BEEF-vdW run on Cd2Mg3S3Se2 (Imm2), +1.6% biaxial strain in the (010) plane, other dimensions held finished: hole mass (harmonic mean over directions) = 0.526 m_e
MACE-MPA-0 (machine-learned potential) run on indium gold antimonide InAu2Sb (P-1) finished: shear modulus (Hill average) = 14.36 GPa, Young's modulus (Hill average) = 40.25 GPa, highest zone-centre vibration of the computed cell = 127.6 cm⁻¹, energy relative to the Pm order = 0.227 meV/atom, Poisson's ratio (Hill average) = 0.401, longitudinal speed of sound in a polycrystal = 2.749 km/s
rev-vdW-DF2 run on Ba2Li2STeF2 (P4mm) finished: volume = 22.0 Å³ per atom
HSE run on Ca-Mg-Zn-Cu compound CaMg5ZnCu (C2) finished: calculated band gap = 0.00 eV
r2SCAN+D3(BJ) run on zirconium tin sulfide ZrSn2S6 (P-3m1) finished: volume = 22.8 Å³ per atom
r2SCAN+D3(BJ) run on C14H24Si2 (C2/m) finished: volume = 9.5 Å³ per atom; vs expt.: volume 10.27 Å³/atom (173 K, diffraction)
GGA-PBEsol run on Ta-Nb-Ni compound TaNb3Ni8 (P3m1), +1% biaxial strain in the (10-10) plane finished: density of states within about 0.4 eV of the Fermi level = 1.326 states/eV per atom, energy relative to the unstrained cell = 2.861 meV/atom, mean in-plane stress, positive in tension = 3.862 GPa
mTASK run on cesium platinum bromide Cs2PtBr6 (Fm-3m), on the lattice of Cs2NpBr6 finished: calculated smallest direct gap = 2.489 eV; vs expt.: unstrained Cs2PtBr6 (Fm-3m): optical gap 1.88 eV (powder)
TPSS run on Cs2BaPb2Te4 (C2/m) (remark: doubtful: it includes the strain energy of another functional's geometry) finished: formation energy = -0.96 eV per atom
GLLB-SC run on MgZn3Cd2S2Se4 (Cm) finished: calculated band gap = 2.21 eV
r²SCAN run on cesium telluride Cs2Te3 (Cmc2_1), +1% uniaxial strain along [100] finished: lattice constant a = 8.796 Å, lattice constant b = 12.30 Å, lattice constant c = 8.740 Å, density = 4.558 g/cm³, mean distance to the nearest neighbour = 3.222 Å, shortest distance from Cs to its first shell of neighbours = 3.837 Å
r²SCAN run on Ru-Co-Ni-Al compound RuCo2Ni2Al5 (R3m) finished: magnetic moment = 0.19 μB per atom